When ilmenite-type zinc metastannate is calculated with DFT-r2SCAN, the volume is 11.4 Å³/atom.
We ran r2SCAN+U on Li4Ni3Mn3O12 (space group P-1) and found that its volume is 9.4 Å³/atom.
We ran DFT-r2SCAN on rubidium metaphosphate (space group P2_1/c, no. 14) and found that its volume is 16.6 Å³/atom. Experiment gives it a volume of 16.50 Å³/atom (diffraction).
We ran DFT-r2SCAN on Rh1 Sb1 Y1 (space group F-43m, no. 216) (NSP calculation) and found that its volume is 23.1 Å³/atom.
We ran DFT-r2SCAN on Nb1 Si1 W1 (space group Pnma, no. 62) and found that its volume is 15.5 Å³/atom.
When Mn4Ru3Ga2 (space group P-1) is calculated with DFT-r2SCAN, the volume is 13.8 Å³/atom.
We ran DFT-r2SCAN on Ru1 Y6 Zn5 (space group Cmmm, no. 65) and found that its volume is 22.0 Å³/atom.
We ran r2SCAN+rVV10 on TiTeS (space group P3m1) and found that its volume is 23.4 Å³/atom.
When Bi8MnAl7(BO3)16 (space group C2) is calculated with DFT-r2SCAN, the volume is 13.3 Å³/atom.
We ran DFT-r2SCAN on Zr6AuBi2 (space group P-62m) and found that its volume is 23.1 Å³/atom.
We ran r2SCAN+rVV10 on Ga7 Pd4 Y3 (space group C2/m, no. 12) (NSP calculation) and found that its volume is 17.9 Å³/atom.
When C4 Ta5 (space group I4/m, no. 87) (NSP calculation) is calculated with DFT-r2SCAN, the volume is 12.1 Å³/atom.
When NiHf23N12 (space group Pmm2) is calculated with DFT-r2SCAN, the volume is 15.2 Å³/atom.
When N4 Ti3 V1 (space group Pm-3m, no. 221) is calculated with DFT-r2SCAN, the volume is 9.4 Å³/atom.
When HoU2Ni9 (space group R-3m) is calculated with DFT-r2SCAN, the volume is 13.7 Å³/atom.
When ternary skutterudite Co2Sn3Se3 is calculated with DFT-r2SCAN, the volume is 20.8 Å³/atom.